mBJ run on cubic PdGa2F6 (Fm-3m) finished: electron effective mass m* = 2.60 m₀
GGA-PBEsol run on L12 PtAu3 finished: cell volume per atom = 16.5 Å^3/atom
PET-MAD-S 1.6 (machine-learned potential) run on tetragonal ZrCuAl2 (P4/mmm) finished: cell volume per atom = 16.0 Å^3/atom
LDA (VWN) run on Mg2NiPd (Fm-3m) finished: DOS within ~0.2 eV of E_F = 0.518 states/eV per atom, Fermi-surface average of v_F = 5.845 10⁵ m/s
GGA-PBEsol run on AgZnSH (R-3m) (remark: without LO-TO splitting) finished: ω_max(Γ) = 1437 cm^-1
r2SCAN meta-GGA run on hexagonal SrHSCl (P6_3mc) finished: softest optical mode frequency at q = 0 (negative if unstable) = 21.47 cm^-1, mean clamped-ion dielectric constant = 2.704, zero-frequency electronic refractive index (directional average) = 1.645, birefringence Δn (n_e − n_o) = -0.087
WC run on orthorhombic Ti3NbC3N (Amm2) finished: DOS within ~0.2 eV of E_F = 0.330 states/eV per atom
LAK run on orthorhombic Sn5GeSi4 (Imm2) (remark: doubtful: it includes the strain energy of another functional's geometry) finished: formation energy from the elements = 0.17 eV/atom
HSE06 hybrid DFT run on tetragonal FeBe3 (P4/mmm), +1.6% strain applied along the [110] axis (remark: not the ground state; doubtful: it relaxed to a cell whose proportions differ from the given one's by over 8%) finished: magnetization M = 0.00 Bohr magnetons per atom
r2SCAN meta-GGA run on monoclinic K3HfZr2Te6 (Cm) finished: cell volume per atom = 31.5 Å^3/atom
HSE06 hybrid DFT run on orthorhombic Cu2PbTe3 (Imm2), lattice parameters set to Cu2SnTe3 values finished: DOS within ~0.2 eV of E_F = 0.102 states/eV per atom
BEEF-vdW run on monoclinic PbB2SO2F2 (Cm) (remark: doubtful: the cell and its end members may not have kept one structure) finished: energy relative to the composition-weighted average of PbB2O3F2 and PbB2S3F2 in their P31m forms = 33.26 meV/atom
AK13 run on monoclinic BaCaC4N4S4 (C2) (remark: doubtful) finished: hole effective mass (harmonic mean over directions) = 3.598 m₀
DFT-LDA run on tetragonal HfTiMoNi (P4mm) finished: formation energy from the elements = -0.28 eV/atom
HSE06+D3(BJ) run on trigonal HfSnS2Te2 (P3m1) finished: incompressibility = 40 GPa
HSE06 hybrid DFT run on LaPt5P (P4/mmm) finished: incompressibility = 185 GPa
RPA@r2SCAN run on cubic Rh2ZnGe (Fm-3m) finished: formation energy from the elements = -0.53 eV/atom
DFT-LDA run on tetragonal LiNa2AgI4 (I-42m) finished: electron effective mass m* = 0.31 m₀
GGA-PBEsol run on Ta4CP (C2/m) finished: θ_D from elastic constants = 375.5 K
DFT-LDA run on trigonal WHfVO6 (P312) (remark: not the ground state) finished: magnetization M = 0.28 Bohr magnetons per atom
DFT-LDA run on tetragonal SrZnIn2Sn (I4mm) finished: DOS within ~0.2 eV of E_F = 0.256 states/eV per atom
r2SCAN+D3(BJ)-ATM run on tetragonal SrMgPdSi2 (I-4m2) finished: DOS within ~0.2 eV of E_F = 0.296 states/eV per atom
HSE06 hybrid DFT run on tetragonal GdSF (P4/nmm) finished: formation energy from the elements = -3.18 eV/atom
TPSS run on alpha-quartz SiO2, at a pressure of 4.5 GPa finished: cell volume per atom = 12.0 Å^3/atom; vs experiment: SiO2 (P3221) at ambient pressure: volume 12.55 Å³/atom (diffraction)